Calculations on a (110)-oriented Y₂SbTe surface (P4/mmm) (9.2 Å thick film) with HISS+SOC yield a calculated E_gap of 0.00 eV. With GGA-PBEsol, we obtain for a (010)-oriented Ba₂HgAsSb surface (P2₁/m) (7.1 Å thick film) an EA of 3.06 eV. With PBEsol0, we obtain for Be at the Mg position in ordered Rb₀.₅Na₀.₅MgBi (P4mm) (substitution level 1/8) a calculated maximum gap around the Fermi energy of 1.172 eV and a calculated energy gap between occupied and unoccupied states of 1.172 eV. With HSE, we obtain for a neutral Mg-on-In antisite defect in Mg-Rh-Pt-In compound Mg₃RhPt₂In₃ (P31m) (54-atom simulation cell, with respect to the elemental phases) (remark: doubtful: it includes the strain energy of another functional's geometry) an E_form of -0.08 eV. With GGA-PBEsol, we obtain for TaPt (Pmma) an incompressibility of 270 GPa. With vdW-DF2, we obtain for a neutral Sb vacancy in Sc6Sb2As3Te (C2/m) (36-atom cell, from the pure elements) (remark: doubtful: it includes the strain energy of another functional's geometry) an E_form of 2.25 eV. Calculations on the (110) surface of ScNbO₄ (scandium niobate) (C2/m) (3.7 Å thick film) with r2SCAN+rVV10 yield an EA of 2.92 eV. As measured, KBiS2 (R-3m) has a band gap of 1.55 eV (powder, diffuse reflectance). Calculations on KBiS₂ (potassium bismuth sulfide) (P3̄m1) with MS1 yield a calculated E_gap of 1.56 eV. Calculations on a film with its surfaces parallel to the (110) planes of Rh-Pt-Ni-Al compound RhPt₂Ni₂Al₅ (thickness: approx. 8 Å, indexing: ordered cell, substitution: Co for outermost Pt) with HSE (remark: doubtful) yield a workfunction of 4.78 eV. Calculations on the (110) surface of Fe-Rh-Pd compound FeRhPd (P4/nmm) (3.8 Å thick film) with r²SCAN (remark: doubtful) yield an electronic density of states near the Fermi level (within about 0.2 eV) of 0.971 states/eV per atom. With r²SCAN, we obtain for a (110)-oriented ordered YTe₀.₅Se₀.₅ surface (P4mm) (11.6 Å thick film) a surface energy per unit area of 0.43 J m⁻². Calculations on a neutral Ta self-interstitial in ordered HfTaSe₃.₅Te₀.₅ (Pm) (periodic cell with 24 atoms) with HISS yield an electronic density of states near the Fermi level (within about 0.4 eV) of 0.202 states/eV per atom. With GGA-PBEsol, we obtain for the Nb-Ni compound Nb₂Ni (I4/mcm) an electronic density of states near the Fermi level (within about 0.2 eV) of 1.178 states/eV per atom, a Voigt–Reuss–Hill shear modulus of 65.42 GPa, an aggregate Young's modulus Y (VRH) of 177.7 GPa, an elastic stiffness constant C11 of 297.5 GPa, an elastic stiffness constant C12 of 180.9 GPa and an elastic stiffness constant C13 of 146.0 GPa. Calculations on a neutral Se monovacancy (site 3 of 3) in W₃VS₅Se₃ (P3m1) (periodic cell with 36 atoms) with rVV10 yield an electronic density of states near the Fermi level (within about 0.4 eV) of 0.174 states/eV per atom, a spin polarization P close to the Fermi level of -25.40 %, a total spin magnetic moment of the cell of 2.662 Bohr magnetons and a maximum local spin moment of 0.807 Bohr magnetons. Calculations on thallium rhenium chloride (Tl₂ReCl₆) (Fm3̄m) with HSE (remark: not the ground state) yield a calculated maximum gap around the Fermi energy of 2.673 eV, a calculated energy gap between occupied and unoccupied states of 2.673 eV and a maximum local spin moment of 2.101 Bohr magnetons. With GGA-PBEsol, we obtain for silver zinc gallium sulfide (AgZnGaS₃) (Cm) a calculated E_gap of 0.72 eV.